Simulation summary

C₂₆H₁₂Br₄GaS₁₄ (P2₁/m, monoclinic), +1.6% biaxial strain in the (001) plane | rVV10 | volume: 16.1 Å³/atom [measured: unstrained C26H12Br4GaS14 (P21/m): volume 16.26 Å³/atom (298 K, diffraction)]
Sn₃Rh₅ (Cmmm, orthorhombic), -2.4% biaxial strain in the (001) plane | PBEsol | density of states within about 0.2 eV of the Fermi level: 0.602 states/eV per atom | energy relative to the unstrained cell: 18.02 meV/atom | mean in-plane stress, positive in tension: -7.803 GPa
IrCoSi (P6₃/mmc, hexagonal) | optB88-vdW (remark: doubtful: it includes the strain energy of another functional's geometry) | formation energy: -0.32 eV/atom
GaKGeO₄ (I-4, tetragonal) | PBEsol | calculated band gap: 2.18 eV
RuSr₂S₄ (I4/mmm, tetragonal) | r2SCAN | volume: 22.8 Å³/atom
Ti₆C₃S₂ (C2/m, monoclinic), +1% biaxial strain in the (100) plane | HSE06 | density of states within about 0.4 eV of the Fermi level: 0.363 states/eV per atom | energy relative to the unstrained cell: 2.368 meV/atom | mean in-plane stress, positive in tension: 2.926 GPa
Cu₃CoTi₄ (I4mm, tetragonal) | SevenNet-l3i5 (machine-learned potential) | formation energy: -0.19 eV/atom
Al₂AgS₄ (P-42m, tetragonal), +1% biaxial strain in the (001) plane | optB88-vdW | volume: 22.6 Å³/atom